First-principles data

crystal & symmetry & observed & functional & cell volume per atom [A^3/atom] \\
\hline
orthorhombic RbLaF4 & Pnma & volume 16.84 Å³/atom (295 K, diffraction) & r2SCAN meta-GGA & 16.8 \\
cubic CsLiS & P2_13 & - & r²SCANh & 27.0 \\